Simulation summary

Within optPBE-vdW, Co2Ni (I4/mmm, tetragonal) is found to have a net magnetization of 1.3 μ_B/atom. The (110) surface plane of LaHS2 (P21/m, monoclinic) (slab thickness = 10.1 Å) was studied in optB88-vdW, where its ionization energy equals 4.2 eV. Within PET-OMat-S (machine-learned potential), ZrMo2Ga4 (I4/mmm, tetragonal) is found to have a VRH shear modulus G of 85.80 GPa, a Hill-averaged Young's modulus of 214.4 GPa, an elastic stiffness coefficient c11 of 247.8 GPa, an elastic stiffness coefficient c12 of 116.0 GPa, an elastic stiffness coefficient c13 of 64.95 GPa and an elastic stiffness coefficient c33 of 295.7 GPa. Within r²SCAN, nitrogen incorporated on the oxygen sublattice (site 1 of 3) in magnesium monoxide (MgO) (Ibam, orthorhombic) (substituted fraction x = 1/24) is found to have a cell length a of 6.102 Å, a b of 21.40 Å, a c-axis lattice parameter of 4.180 Å, an average distance from the dopant site to its 5 nearest neighbors of 2.087 Å and a relative change in volume per atom of 0.650 %. Pt substituting for Au (next to 2 Au and 10 Ni) in Ni13Au3 (Amm2) (1 in 6) was studied in SevenNet-l3i5 (machine-learned potential), where its substitutional energy equals -0.6 eV. SrAl2Te4 (P4/nbm, tetragonal) was studied in LDA, where its effective mass of electrons equals 0.25 m_0. Within GGA-PBEsol, gold incorporated on the hafnium sublattice in hafnium(IV) silicate (HfSiO4) (I41/amd, tetragonal) (substituted fraction x = 1/8) is found to have a cell length a of 6.550 Å, a c-axis lattice parameter of 6.024 Å, an average distance from the dopant site to its 8 nearest neighbors of 2.275 Å and a relative change in volume per atom of -0.021 %. The (100) surface of LaRhNiSnAs (P4/nmm) (4.3 Å film) was studied in r2SCAN+rVV10, where its density of states within about 0.2 eV of the Fermi energy equals 0.660 states/eV per atom. TiTaGe (I4/mmm, tetragonal) was studied in PBEsol+DMFT, where its calculated electronic band gap equals 0.0 eV. calcium silicon nitride (CaSiN2) (I-42d, tetragonal) was studied in r²SCAN, where its formation energy per atom equals -1.4 eV per atom. Within evGW0@r2SCAN, CsRbTe (P4/nmm, tetragonal) is found to have a calculated electronic band gap of 3.3 eV. Cr23C6 (Fm-3m) was studied in TPSS (remark: doubtful: it includes the strain energy of another functional's geometry), where its formation energy per atom equals -0.1 eV per atom. Measurements on it find a formation enthalpy of -341 kJ/mol (298.15 K, oxygen-saturated carbide, third-law CO equilibrium). A neutral W-on-Nb antisite (site 2 of 2) in TiNb2WAl12 (Cmm2) (48-atom cell) was studied in r²SCAN, where its average outward displacement of the defect's nearest neighbors equals -0.010 Å and its maximum host-atom displacement equals 0.021 Å. Within TM, HfTaNb2C4 (R3m) (remark: doubtful: it includes the strain energy of another functional's geometry) is found to have a formation energy per atom of -0.8 eV per atom. Within HSE06, the (10-10) surface plane of ZrMoN2 (P31m, trigonal) (slab thickness = 10.6 Å) (remark: doubtful: it includes the strain energy of another functional's geometry) is found to have a γ_surf of 3.2 J m⁻². A neutral vacancy on the manganese sublattice in BaLa2Mn2O7 (I4/mmm, tetragonal) (24-atom simulation cell, with respect to the elemental phases) was studied in vdW-DF-C09 (remark: doubtful: it includes the strain energy of another functional's geometry), where its E_form equals 3.0 eV. A neutral interstitial oxygen atom in In6PAs5 (R3, rhombohedral) (24-atom simulation cell, with respect to the elemental phases) was studied in r²SCAN, where its E_form equals -1.4 eV. Bromine incorporated on the selenium sublattice in RbAg3Se2 (P-3m1, trigonal) (substituted fraction x = 1/12) was studied in HSE06, where its calculated largest energy gap near the Fermi level equals 1.165 eV, its calculated energy gap between occupied and unoccupied states equals 0.789 eV, its M_tot per cell equals 1 μ_B and its maximum site-projected spin moment equals 0.170 μ_B. Within HSE06, a neutral Ba vacancy in BaLaAuTe3 (P21/m) (24-atom cell, from the pure elements) (remark: doubtful: it includes the strain energy of another functional's geometry) is found to have an E_form of 5.6 eV. Within HSE06, strontium incorporated on the lanthanum sublattice in CaLa2Pd3 (P4/mmm, tetragonal) (substituted fraction x = 1/8) is found to have a density of states within about 0.4 eV of the Fermi energy of 0.464 states/eV per atom. MnFe5Pd2 (Cmmm, orthorhombic) was studied in r²SCAN, where its density of states within about 0.4 eV of the Fermi energy equals 0.654 states/eV per atom, its spin polarization near EF equals -58.81 % and its maximum site-projected spin moment equals 3.857 μ_B. Antimony incorporated on the niobium sublattice in A15 Nb3Si (substituted fraction x = 1/24) was studied in r²SCAN, where its density of states within about 0.4 eV of the Fermi energy equals 0.776 states/eV per atom. CaIrAl5Ga (P4mm) was studied in GGA-PBEsol, where its formation energy per atom equals -0.5 eV per atom. Within CHGNet 0.3.0+D3(BJ) (machine-learned potential), uranium difluoride dioxide (UO2F2) (R-3m, rhombohedral) is found to have a cell volume per atom of 16 Å^3/atom. When it is measured, the volume is 16.03 Å³/atom (diffraction). Ag substituting for Mg in Mg6SnO8 (Fm-3m) (1 in 24) was studied in GGA-PBEsol, where its calculated largest energy gap near the Fermi level equals 2.342 eV and its calculated energy gap between occupied and unoccupied states equals 0.189 eV. Within r2SCAN+SOC, Ta7NbC8 (P2/m, monoclinic) is found to have a density of states within about 0.4 eV of the Fermi energy of 0.307 states/eV per atom. Antimony incorporated on the selenium sublattice (next to 2 Hf and 1 Ti) in Hf3TiS5Se3 (Cm, monoclinic) (substituted fraction x = 1/9) was studied in rVV10 (remark: doubtful: it relaxed to a cell whose proportions differ from the given one's by over 8%), where its substitutional energy equals 2.3 eV. Mn3FeB4 (Pm) was studied in r2SCAN+rVV10, where its net magnetization equals 1.0 μ_B/atom. Zr8Ir3Rh3Co2 (Cm, monoclinic) was studied in r²SCAN, where its density ρ equals 10.15 g/cc, its average nearest-neighbor distance equals 2.607 Å, its cell length a equals 10.56 Å, its b equals 8.814 Å, its c-axis lattice parameter equals 7.996 Å and its β (conventional cell) equals 130.4 degrees. Within GGA-PBEsol, the (010) surface plane of Mg13Mn (C2/m, monoclinic) (slab thickness = 8.7 Å) (remark: not the ground state) is found to have a γ_surf of 0.8 J m⁻². Within TM, the (0001) surface plane of PtCu3 (P63/mmc, hexagonal) (slab thickness = 4.2 Å) (remark: doubtful: it includes the strain energy of another functional's geometry) is found to have a γ_surf of 2.0 J m⁻². The (100) surface plane of CdZn2S3 (Imm2, orthorhombic) (slab thickness = 9.7 Å) was studied in GGA-PBEsol, where its calculated electronic band gap equals 2.0 eV.